Within SevenNet-0 (machine-learned potential), MgZnGa4O8 in F-43m is found to have an average volume per atom of 10.8 Å³/atom.

Within GGA-PBEsol, PbBi2SnO6 in P4/mmm (at 1.5 GPa) is found to have an average volume per atom of 15.8 Å³/atom.

SnGeO₄ in Cmmm (uniaxial strain ∥ [100]: +4.5%) was studied in GGA-PBEsol, where its average volume per atom equals 11.1 Å³/atom.

Within GGA-PBE, Zn2SSe in P3m1 (at 3 GPa) is found to have an average volume per atom of 20.9 Å³/atom.

Within AM05, nickeline (NiAs) in P6₃/mmc is found to have an average volume per atom of 13.7 Å³/atom. As measured, it has a volume of 14.07 Å³/atom (diffraction).

Nb₂CN in R3̄m (uniaxial strain ∥ [0001]: -0.8%) was studied in GGA-PBEsol, where its average volume per atom equals 11.0 Å³/atom.

Within GGA-PBEsol, NaLi3Se2 in Cmme is found to have an average volume per atom of 28.5 Å³/atom.

Within GGA-PBEsol, Mn2GaP3 in P-6m2 (at 9 GPa) is found to have an average volume per atom of 12.8 Å³/atom.

In₃ScO₆ in R3̄ (R3̄ ordering, 12% unlike pairs) was studied in GGA-PBE, where its average volume per atom equals 12.9 Å³/atom.

ZnRuPBi in R3m was studied in GGA-PBE, where its average volume per atom equals 20.1 Å³/atom.

MgZnO₂ in Ima2 (uniaxial strain ∥ [010]: +0.75%) was studied in rigid-ion Morse (force field), where its average volume per atom equals 11.9 Å³/atom.

AlSe in C2/m was studied in r2SCAN+D3(BJ), where its average volume per atom equals 26.2 Å³/atom.